DFT results

Lu2OS2 (P2_1/c, no. 14) (pressure: 2.5 GPa) was studied in DFT (r2SCAN), where its unit-cell parameter a equals 8.054 Å, its unit-cell edge length b equals 6.710 Å, its lattice constant c equals 6.695 Å, its crystal density equals 8.012 g/cm^3, its average distance from each atom to its closest neighbor equals 2.387 Å and its shortest Lu nearest-neighbour distance equals 2.189 Å. CoNi2In4 (R-3m, no. 166) was studied in DFT (PBEsol), where its net magnetization equals 0.17 μB/atom. Within hybrid DFT (HSE06), CuSb (P2_1/m, no. 11) (pressure: 8 GPa) is found to have a calculated band gap of 0.00 eV. LuAuSi (P-6m2, no. 187) (+2.25% [0001] uniaxial strain) was studied in DFT (r2SCAN), where its unit-cell parameter a equals 4.261 Å, its lattice constant c equals 7.367 Å, its crystal density equals 11.47 g/cm^3, its average distance from each atom to its closest neighbor equals 2.649 Å, its shortest Lu nearest-neighbour distance equals 2.935 Å and its d_max from Lu to its first coordination shell equals 3.683 Å. Experimentally, unstrained LuAuSi (P-6m2) has a = 4.267 Å (single crystal, single-crystal diffractometry). pyrochlore-type indium disilicate (pressure: 10 GPa) was studied in hybrid DFT (HSE06), where its V/N equals 9.2 Å³ per atom. In experiments on In2Si2O7 (C2/m) at ambient pressure, the volume is 11.89 Å³/atom (300 K, diffraction). GaAl4BP6 (Cm, no. 8) (+1% [010] uniaxial strain) was studied in GFN1-xTB (tight binding), where its ΔE vs. the undeformed cell equals 0.666 meV per atom and its stress along the uniaxial loading direction (positive for tension) equals 1.069 GPa. Within r2SCAN+SOC, MnS6F2 (C2/m) is found to have a maximum site-projected spin moment of 4.557 Bohr magnetons and a maximum absolute site-resolved orbital moment m_orb of 0.000 Bohr magnetons. Ba2Y2O5 (P2_1/c, no. 14) (in the Ba2Bi2O5 lattice) was studied in DFT (r2SCAN), where its average distance from each atom to its closest neighbor equals 2.348 Å and its average nearest-neighbor distance at the 4-coordinate Y site equals 2.254 Å. Within hybrid DFT (HSE06), Nb6CoRh (Pm-3, no. 200) (remark: doubtful: it includes the strain energy of another functional's geometry) is found to have an enthalpy of formation of -0.15 eV per atom. FePt2Zn (P4/mmm, no. 123) (ε_biax = +2.4% in the (001) plane, all other strains zero) was studied in PBEsol+DMFT, where its calculated band gap equals 0.00 eV. Cr3Sn (Pm-3n, no. 223) was studied in DFT (r2SCAN), where its density of states within about 0.2 eV of the Fermi energy equals 0.904 states/eV per atom, its Voigt–Reuss–Hill shear modulus equals 99.18 GPa, its Hill-averaged Young's modulus equals 257.8 GPa, its elastic stiffness coefficient c11 equals 368.2 GPa, its elastic stiffness coefficient c12 equals 137.8 GPa and its elastic stiffness coefficient c44 equals 89.75 GPa. Cu2ZnIn2Se5 (Cm) was studied in MACE-MPA-0+D3(BJ) (machine-learned potential), where its enthalpy of formation equals -0.46 eV per atom. Within DFT (PBEsol), Ca3MgFe2O9 (P-3m1, no. 164) is found to have a maximum site-projected spin moment of 2.212 Bohr magnetons. Within PET-OMat-S (machine-learned potential), Ir3Pd (Pmmn, no. 59) (in the Co3Pd lattice) is found to have a bulk modulus B0 of 744 GPa. Within DFT (PBEsol), Nb3Cu (P4/nmm, no. 129) (remark: without LO-TO splitting) is found to have a highest Γ-point phonon frequency of 234 cm-1. Bi2Ge2S7 (C2/m, no. 12) was studied in DFT (PBEsol), where its average electron effective mass equals 0.30 m_0.